Computed values

tetragonal Heusler Rh$_{2}$CoSb by r2SCAN -> N(E) within ~0.2 eV of E$_{F}$ 0.308 states/eV per atom, mean Fermi speed 6.403 10⁵ m/s, spin polarisation near the Fermi level 5.18 %, highest spin magnetic moment among all atomic sites 1.972 μ_B, orbital magnetic moment of the most magnetic element 0.077 μ_B; vs experiment: ordered moment = 2.24 μB (tetragonal D022 Heusler, single crystal, for Co, 10 K, single-crystal neutron diffraction)
W$_{5}$RuNi$_{2}$ [P$\bar{4}$m2, No. 115] by HSEsol -> N(E) within ~0.2 eV of E$_{F}$ 0.534 states/eV per atom
Ti2Ni3Cu3 [R32] by HSE06 -> N(E) within ~0.2 eV of E$_{F}$ 0.310 states/eV per atom
Mn$_{2}$CuIn [F$\bar{4}$3m, No. 216] by MVS -> N(E) within ~0.2 eV of E$_{F}$ 0.410 states/eV per atom, mean Fermi speed 4.765 10⁵ m/s, spin polarisation near the Fermi level -4.61 %, highest spin magnetic moment among all atomic sites 3.939 μ_B
Hf$_{5}$Co [Cmmm, No. 65] by HSE06 -> N(E) within ~0.2 eV of E$_{F}$ 0.608 states/eV per atom
SrMnO$_{3}$ [R$\bar{3}$c, No. 167], no spin by PBEsol -> N(E) within ~0.2 eV of E$_{F}$ 1.181 states/eV per atom, E − E$_{FM}$ (FM-initialized reference) 722.0 meV per Mn atom
Cs$_{2}$TaBr$_{6}$ [Fm$\bar{3}$m, No. 225] by r2SCAN -> N(E) within ~0.2 eV of E$_{F}$ 1.165 states/eV per atom, arithmetic mean of the Voigt and Reuss shear moduli 6.54 GPa, Young's modulus (Voigt–Reuss–Hill average) 16.59 GPa, C$_{11}$ 17.95 GPa, C$_{12}$ 8.90 GPa, C$_{44}$ 8.37 GPa
As$_{2}$Sb$_{2}$Te$_{3}$ [R$\bar{3}$m, No. 166] by optB88-vdW (remark: doubtful) -> N(E) within ~0.2 eV of E$_{F}$ 0.124 states/eV per atom
Ti$_{4}$CN [Cmmm, No. 65] by TM -> N(E) within ~0.2 eV of E$_{F}$ 0.547 states/eV per atom
TaNbIr6 [P-6m2], +4.5% biaxial strain in the (0001) plane, other dimensions held by TPSS -> N(E) within ~0.2 eV of E$_{F}$ 0.446 states/eV per atom
AuIn2 [Fm-3m], +3% biaxial strain in the (110) plane, other dimensions held by r2SCAN -> N(E) within ~0.2 eV of E$_{F}$ 0.348 states/eV per atom, mean Fermi speed 11.75 10⁵ m/s, average of the two in-plane principal stresses (tension taken as positive) 3.746 GPa
RhCo4Ga5 [P4/mmm], +1% uniaxial strain along [001], other dimensions held by PBEsol -> N(E) within ~0.2 eV of E$_{F}$ 0.566 states/eV per atom, spin polarisation near the Fermi level 22.47 %, highest spin magnetic moment among all atomic sites 0.199 μ_B, ΔE vs. the undeformed cell 1.112 meV atom⁻¹, uniaxial stress σ (positive in tension) 2.639 GPa